With DFT (r2SCAN), we obtain for rhombohedral CaZnO₂ (No. 166) (R-3m ordered phase, 25% dissimilar pairs) a volume per atom of 11.6 Å³/atom. Calculations on wurtzite AlP (P63mc) (+2% uniaxial strain along [1-100], other dimensions held) with GW (G₀W₀@PBE) yield a calculated band gap of 2.60 eV. Measurements on unstrained AlP (zincblende, F-43m) find a band gap of 2.43 eV (300 K, indirect). Calculations on monoclinic In₇AlP₇As (No. 6) ((001)-plane biaxial strain: +0.5%) with MACE-MPA-0 (machine-learned potential) yield an E(ε) − E(0) of 0.555 meV atom⁻¹ and an average in-plane stress (σxx + σyy)/2 (tensile > 0) of 0.677 GPa. With PET-MAD-S 1.6 (machine-learned potential), we obtain for tetragonal HfCoNiSi₂ (No. 119) ((001)-plane biaxial strain: -1.6%) an E(ε) − E(0) of 5.795 meV atom⁻¹ and an average in-plane stress (σxx + σyy)/2 (tensile > 0) of -4.509 GPa. Calculations on orthorhombic Hf₃TiS₈ (No. 25) with DFT (PBE) yield a volume per atom of 26.5 Å³/atom. With DFT (PBEsol), we obtain for orthorhombic ZnF₂ (No. 60) an electron effective mass m* of 0.42 m_0. Calculations on ilmenite-type MnGeO₃ (at 5 GPa) with DFT (r2SCAN) yield an electron effective mass m* of 0.34 m_0. Calculations on tetragonal CoTiF₆ (No. 123) (P4/mmm ordered phase, 67% dissimilar pairs) with DFT (PBEsol) yield a net magnetization of 0.38 μB per atom. Calculations on rhombohedral LiNbCl₆ (No. 148) (ε_[0001] = -2.4%, uniaxial) with DFT (PBEsol) yield a reciprocal of the direction-averaged inverse hole effective mass of 0.906 m_0, an E(ε) − E(0) of 1.847 meV atom⁻¹ and a σ (uniaxial, tension positive) of -0.886 GPa. Calculations on Co4B3 (C2/c) (at 10 GPa) with rev-vdW-DF2 yield a net magnetization of 0.03 μB per atom. With DFT (PBE), we obtain for monoclinic Sn₂O₃ (No. 14) a reciprocal of the direction-averaged inverse hole effective mass of 1.576 m_0. Calculations on Cu with CHGNet 0.3.0 (machine-learned potential) yield a volume per atom of 11.8 Å³/atom. In experiments on it, the volume is 11.81 Å³/atom (diffraction). Calculations on AlTaN2O (C2/m) (+0.8% biaxial strain in the (001) plane) with DFT (PBEsol) yield an electron effective mass m* of 0.47 m_0. With PET-OMat-S (machine-learned potential), we obtain for monoclinic HfTiO₄ (No. 8) (ε_[010] = -2%, uniaxial) a volume per atom of 13.4 Å³/atom. With DFT (PBE), we obtain for a sheet of Al₄TeSe₂S (+1.5% in-plane biaxial strain) (remark: doubtful) a conduction band minimum below the vacuum level of 3.94 eV. With SevenNet-l3i5 (machine-learned potential), we obtain for hexagonal Cd₃PAs (No. 187) a volume per atom of 26.0 Å³/atom. Calculations on orthorhombic InBr (No. 63) (constrained to the InI lattice) with DFT (r2SCAN) yield a mean NN distance of 2.933 Å and a ⟨d⟩ from the Br site to its 5 NNs of 3.351 Å. With Stillinger-Weber (force field), we obtain for monoclinic HgZn₃S₂Se₂ (No. 8) (ε_[100] = -1.5%, uniaxial) an E(ε) − E(0) of 1.344 meV atom⁻¹ and a σ (uniaxial, tension positive) of -1.272 GPa. With RPBE, we obtain for LuNbO4 (P21) a calculated band gap of 2.80 eV. With DFT (PBE), we obtain for GaN ((11-20)-plane biaxial strain: +2.4%) an E(ε) − E(0) of 14.67 meV atom⁻¹ and an average in-plane stress (σxx + σyy)/2 (tensile > 0) of 8.258 GPa. Calculations on tetragonal LiCl (No. 139) with r2SCAN+D3(BJ) yield a volume per atom of 19.3 Å³/atom. In experiments on LiCl (Fm-3m), the volume is 17.00 Å³/atom (diffraction). With DFT (PBEsol), we obtain for orthorhombic CrMoN₂ (No. 25) (constrained to the WMoN₂ lattice) a mean NN distance of 2.169 Å and a ⟨d⟩ from the Cr site to its 6 NNs of 2.167 Å. With MACE-MPA-0 (machine-learned potential), we obtain for cubic WMn (No. 221) a Hill shear modulus of 73.41 GPa, a VRH-averaged elastic modulus E of 199.3 GPa, a relative total energy (Cmmm phase taken as zero) of -6.41 meV atom⁻¹, a ν_VRH of 0.357, a longitudinal sound speed in the polycrystalline material of 4.707 km/s and an aggregate shear-wave velocity VS of 2.219 km/s. With DFT (PBEsol), we obtain for chalcopyrite CuBS₂ a reciprocal of the direction-averaged inverse hole effective mass of 0.680 m_0.